DFT results

CdPbTeO6 in P312 / LDA / calculated bandgap: 0.00 eV
ScHSSe in Cmc21, +1% biaxial strain parallel to (010) / rev-vdW-DF2 / calculated bandgap: 0.87 eV
AlMo in I41/amd / HSE06 / calculated bandgap: 0.00 eV
Al4Se4TeS in Pmm2 / evGW@r2SCAN / calculated bandgap: 4.13 eV
Sn2TaZrO6 in R3m / WC / calculated bandgap: 0.00 eV
Hg2Be3Se3Te2 in Cm, +2% uniaxial strain along [010] / evGW0@r2SCAN / calculated bandgap: 1.65 eV
BiSbTe2Se2 in Cm, at 1.5 GPa / HSE06 (remark: doubtful: the cells may differ in a second way, such as a distortion that only some of them made, so their differences needn't come from the stated change) / calculated bandgap: 0.00 eV
LaAlO3 in Imma / TM / calculated bandgap: 3.75 eV; vs experiment: LaAlO3 (R-3c): band gap 5.6 eV (single crystal, optical measurement)